{"compound": "rhombohedral GaAgS₂", "space_group": "R3m", "method": "r²SCAN", "calculated smallest direct gap [eV]": 1.224, "observed": "GaAgS2 (I-42d): band gap = 2.64 eV (300 K, direct, absorption)"}
{"compound": "tetragonal Co₂NiNb", "space_group": "P4/mmm", "method": "AM05", "net magnetic moment [μB per atom]": 0.15}
{"compound": "trigonal MnSrSeO₆", "space_group": "P312", "method": "r²SCAN", "elastic constant C33 [GPa]": 147.9, "elastic constant C44 [GPa]": 47.71, "largest spin moment on one atom [μB]": 2.591, "orbital moment of the most magnetic element [μB]": -0.017, "Poisson's ratio (Hill average)": 0.288, "longitudinal speed of sound in a polycrystal [km/s]": 6.510}
{"compound": "tetragonal InAlPt₆", "space_group": "I4/mmm", "method": "LAK", "density of states within about 0.4 eV of the Fermi level [states/eV per atom]": 0.611}
{"compound": "cubic Ne", "space_group": "Im3̄m", "system": "+3% biaxial strain in the (001) plane", "method": "LDA", "energy relative to the unstrained cell [meV/atom]": -0.168, "mean in-plane stress, positive in tension [GPa]": -0.051}
{"compound": "trigonal HfSn₃S₃Se₅", "space_group": "P3m1", "system": "+2% biaxial strain in the (0001) plane", "method": "r²SCAN+rVV10", "median energy of the optical transitions [eV]": 4.744, "energy relative to the unstrained cell [meV/atom]": 8.569, "mean in-plane stress, positive in tension [GPa]": 2.714}
{"compound": "rhombohedral Al₂ZnSe₄", "space_group": "R3̄m", "system": "+1% biaxial strain in the (0001) plane", "method": "r²SCAN+D4", "remark": "doubtful", "mean electron effective mass [electron masses]": 0.19}
{"compound": "Ta3Co4Ge2Si2", "space_group": "Immm", "system": "on the lattice of Zr3Co4Ge2Si2", "method": "HISS", "density of states within about 0.4 eV of the Fermi level [states/eV per atom]": 0.302}
{"compound": "rhombohedral Cr₂Ti₂C₃", "space_group": "R3m", "method": "r²SCAN", "remark": "doubtful: it includes the strain energy of another functional's geometry", "formation energy [eV per atom]": -0.35}
{"compound": "Pb2CdSnTe4", "space_group": "R-3m", "method": "PBEsol", "formation energy [eV per atom]": -0.32}
{"compound": "tetragonal Pb₄SnS₃Se₂", "space_group": "I4/mmm", "method": "PBEsol", "volume [Å³ per atom]": 26.4}
{"compound": "cubic perovskite NbBaO₃", "system": "-1% biaxial strain in the (110) plane", "method": "r²SCAN", "density [g/cm³]": 6.784, "mean distance to the nearest neighbour [Å]": 2.205, "shortest distance from Nb to its first shell of neighbours [Å]": 2.029, "longest distance from Nb to its first shell of neighbours [Å]": 2.048, "strain normal to the (110) plane [%]": 0.850}
{"compound": "trigonal Pt₃NiCo₂", "space_group": "P3m1", "method": "LDA", "net magnetic moment [μB per atom]": 0.88}
{"compound": "trigonal Ga₂Al₂P₃As", "space_group": "P3m1", "method": "RPA@r²SCAN", "formation energy [eV per atom]": -0.62}
{"compound": "orthorhombic InCaSrN", "space_group": "Cmcm", "method": "SOGGA", "calculated band gap [eV]": 0.00}
{"compound": "NiAuCo3In", "space_group": "P-6m2", "method": "PET-OMat-S (machine-learned potential)", "bulk modulus [GPa]": 146}
{"compound": "hexagonal SnFe₃", "space_group": "P6₃/mmc", "system": "+0.5% uniaxial strain along [1-100]", "method": "AM05", "net magnetic moment [μB per atom]": 1.65, "observed": "unstrained SnFe3 (P63/mmc): saturation moment per atom = 1.7 μB (single crystal, 2 K, SQUID magnetometry)"}
{"compound": "tetragonal Mg₆YLu", "space_group": "P4/mmm", "method": "r²SCAN", "remark": "doubtful", "density of states within about 0.2 eV of the Fermi level [states/eV per atom]": 0.796}
{"compound": "orthorhombic GaAl₃Zr₂", "space_group": "Fmmm", "method": "MACE-MPA-0 (machine-learned potential)", "formation energy [eV per atom]": -0.47}
{"compound": "rhombohedral Mg₂N", "space_group": "R3̄m", "method": "PET-OMAD-S (machine-learned potential)", "remark": "doubtful: it includes the strain energy of another functional's geometry", "formation energy [eV per atom]": -0.58}
{"compound": "In3As2Sb", "space_group": "Immm", "method": "MACE-MPA-0 (machine-learned potential)", "formation energy [eV per atom]": -0.02}
{"compound": "tetragonal VNa₂RbO₄", "space_group": "I4̄2m", "method": "r²SCAN", "remark": "doubtful", "hole mass (harmonic mean over directions) [m_e]": 3.642}
{"compound": "tetragonal NiPt₅As", "space_group": "P4/mmm", "method": "SOGGA11", "density of states within about 0.4 eV of the Fermi level [states/eV per atom]": 1.075, "largest spin moment on one atom [μB]": 0.871}
{"compound": "tetragonal NbScP₂", "space_group": "P4/mmm", "method": "PET-OMAD-S (machine-learned potential)", "shear modulus (Hill average) [GPa]": 58.54, "Young's modulus (Hill average) [GPa]": 152.5, "elastic constant C11 [GPa]": 204.9, "elastic constant C12 [GPa]": 138.2, "elastic constant C13 [GPa]": 42.10, "elastic constant C33 [GPa]": 303.0}
{"compound": "monoclinic MoZrHfN₂", "space_group": "Cm", "method": "r²SCAN", "mean distance from the Mo site to its 3 nearest neighbours [Å]": 2.158}
{"compound": "rhombohedral Cr₃V₃Sb₂", "space_group": "R32", "system": "on the lattice of V3Mo3Sb2", "method": "PBEsol", "density of states within about 0.2 eV of the Fermi level [states/eV per atom]": 0.833, "spin polarisation near the Fermi level [%]": 4.19, "largest spin moment on one atom [μB]": 0.696}
{"compound": "monoclinic W₄TiTa", "space_group": "C2/m", "system": "+1.6% uniaxial strain along [010], other dimensions held", "method": "PBEsol", "density of states within about 0.2 eV of the Fermi level [states/eV per atom]": 0.693, "energy relative to the unstrained cell [meV/atom]": 5.028, "uniaxial stress, positive in tension [GPa]": 6.437}
{"compound": "monoclinic IrHfSr₂O₆", "space_group": "C2/m", "method": "HSE06", "remark": "doubtful", "calculated band gap [eV]": 0.26}
{"compound": "C10H4F2O2Te", "space_group": "Pnma", "method": "r²SCAN+D3(BJ)", "formation energy [eV per atom]": -0.25}
{"compound": "cubic CuPt₆Cr", "space_group": "Fm3̄m", "system": "at 6 GPa", "method": "PBEsol+SOC", "net magnetic moment [μB per atom]": 0.24}
{"compound": "rhombohedral Ni₂Ru₃Si₅", "space_group": "R3̄m", "method": "N12", "density of states within about 0.2 eV of the Fermi level [states/eV per atom]": 0.752}
{"compound": "C2H8FNOGe", "space_group": "P-1", "system": "at 4.5 GPa", "method": "r²SCAN+D3(BJ)", "volume [Å³ per atom]": 7.6}